Simulation summary

We ran PBEsol+U on VGaF3 in Pm-3m (+1% biaxial strain in the (001) plane) and found that its maximum site-projected spin moment is 2.735 μ_B. When La6GePb2 in No. 38 (lattice parameters set to La6GeSb2 values) is calculated with DFT-HSE06, the computed VBM–CBM gap is 0.00 eV. We ran DFT-HSE06 on Bi2TeO6 in Cmce (at 9 GPa) and found that its strong optical absorption onset E_onset at 10 μm⁻¹ is 4.317 eV, its reflectivity R(λ = 589 nm) is 15.28 %, its n(589 nm) is 2.284, its extinction coefficient at 589 nm is 0.000, its n(193 nm) is 3.157 and its extinction coefficient at 193 nm is 0.893. When ScNi2Zn in No. 123 is calculated with DFT-HSE06, the stiffness matrix element C13 is 74.04 GPa, the stiffness matrix element C33 is 256.1 GPa, the stiffness matrix element C44 is 54.09 GPa and the Poisson's ratio (Hill) is 0.327. We ran DFT-r2SCAN on InGa6As7 in No. 160 and found that its density is 5.323 g/cc, its mean nearest-neighbour distance is 2.463 Å, its cell parameter a is 4.051 Å, its lattice parameter c is 69.63 Å and its mean As-site bond distance (CN = 4) is 2.484 Å. We ran WC on CsBaHgBi in F-43m (on the lattice of RbBaHgBi) and found that its directionally averaged hole effective mass (harmonic mean) is 0.289 mₑ. When C3H5N9 in No. 2 (at a pressure of 3 GPa) is calculated with revTPSS, the computed Eg (direct) is 3.298 eV. We ran SevenNet-0 (machine-learned potential) on Y2GdScS6 in C2/m and found that its atomic volume is 22.4 Å³/atom. When SnGeSb in P-3m1 is calculated with DFT-r2SCAN, the computed VBM–CBM gap is 0.00 eV. When full-Heusler VCo2Sn is calculated with DFT (LDA) (remark: doubtful: it includes the strain energy of another functional's geometry), the enthalpy of formation is -0.06 eV/atom. We ran DFT-r2SCAN on Ta6WMo5 in No. 71 and found that its Debye characteristic temperature from elastic data is 297.4 K. When wurtzite ZnTe in P63mc (-0.8% biaxial strain in the (10-10) plane) is calculated with TASK, the computed VBM–CBM gap is 2.59 eV. When ZnTe (P63mc) is measured, the band gap is 2.3 eV (nanostructure, micro-photoluminescence of single nanowires at room temperature).